| formula | symmetry | system | functional | remark | result | measured |
|---|---|---|---|---|---|---|
| NbWCo4 | F-43m | - | PBEsol | - | volume 11.9 Å³ per atom | - |
| scheelite sodium perrhenate | - | - | r²SCAN | - | formation energy -1.98 eV per atom | formation enthalpy -1057 kJ/mol (evaluated thermochemical data) |
| CoAgSi2 | Pmn2_1 | - | PBEsol | doubtful: it includes the strain energy of another functional's geometry | formation energy -0.02 eV per atom | - |
| NiAs-type chromium antimonide | - | - | LDA | - | net magnetic moment 1.16 μB per atom | - |
| SnPbSi2O8 | Imm2 | same cell size and shape as SnGeSi2O8 | HSE06@PBE | - | theoretical smallest direct gap 4.526 eV | - |
| Cu5As | R32 | - | SevenNet-l3i5 (machine-learned potential) | - | volume 12.7 Å³ per atom | - |
| Pb2ZrHfO6 | P4/mmm | - | revPBE | doubtful: it includes the strain energy of another functional's geometry | formation energy -2.39 eV per atom | - |
| Co9PtNi2 | P4/mmm | - | EAM (force field) | - | volume 11.3 Å³ per atom | - |
| ordered Mg0.5Zn0.5Se | P4/mmm | - | PBEsol | - | bulk modulus 72 GPa | - |
| ordered Zr0.25Ti0.75O2 | C222 | applied [100]–[010] shear of +1.2% | PET-OMat-S+D3(BJ) (machine-learned potential) | - | energy relative to the unstrained cell 0.191 meV/atom; shear stress 0.391 GPa | - |
| Fe3NiB4 | Pmn2_1 | under biaxial strain of +2.25% in the (100) plane | SCAN | - | net magnetic moment 0.66 μB per atom | - |
| Ga2Al3BAs6 | P3m1 | - | PBE | - | volume 22.2 Å³ per atom | - |